DFT (r2SCAN) run on ZnGeAsP (space group #122), statistically disordered mixed crystal finished: atomic volume = 21.2 Å^3/atom
r2SCAN+U run on MgTi1.5Cr0.5O4 (space group #1), statistically disordered mixed crystal finished: atomic volume = 11.0 Å^3/atom
DFT (r2SCAN) run on Pd0.25Rh0.75Te (space group #194), statistically disordered mixed crystal finished: atomic volume = 20.4 Å^3/atom
r2SCAN+U run on Fe0.75Zn0.25Ta2O6 (space group #136), statistically disordered mixed crystal finished: atomic volume = 11.6 Å^3/atom
r2SCAN+rVV10 run on K5BiO (space group Immm) finished: atomic volume = 33.7 Å^3/atom
DFT (r2SCAN) run on L10 ZnNi finished: atomic volume = 11.6 Å^3/atom; vs observed: volume = 12.19 Å³/atom (diffraction)
DFT (r2SCAN) run on Mo0.5Co1.5B (space group I4/mcm), random alloy finished: atomic volume = 9.6 Å^3/atom
r2SCAN+rVV10 run on CuAl0.375Ga0.625Te2 (space group #122), statistically disordered mixed crystal finished: atomic volume = 26.9 Å^3/atom
r2SCAN+U run on MgFe2O4 (space group Fd-3m) finished: atomic volume = 10.8 Å^3/atom; vs observed: volume = 10.43 Å³/atom (diffraction)
DFT (r2SCAN) run on monoclinic Be2Si2AsP3 (space group #5) finished: atomic volume = 17.2 Å^3/atom
r2SCAN+rVV10 run on ZnTe0.889S0.111 (space group F-43m), random alloy finished: atomic volume = 27.0 Å^3/atom
r2SCAN+rVV10 run on monoclinic NpRbBr6 (space group #12) finished: atomic volume = 35.9 Å^3/atom
r2SCAN+U run on YTi0.25Mn0.75O3 (space group Pnma), random alloy finished: atomic volume = 11.5 Å^3/atom
r2SCAN+rVV10 run on monoclinic C9H6CoN6O2 (space group #12) finished: atomic volume = 10.4 Å^3/atom; vs observed: volume = 10.87 Å³/atom (200 K, diffraction)
DFT (r2SCAN) run on tetragonal spinel Mn2CuO4 finished: atomic volume = 10.2 Å^3/atom; vs observed: Mn2CuO4 (Fd-3m): volume = 10.25 Å³/atom (diffraction)
DFT (r2SCAN) run on Ti2CS MAX phase finished: atomic volume = 12.5 Å^3/atom; vs observed: volume = 12.49 Å³/atom (diffraction)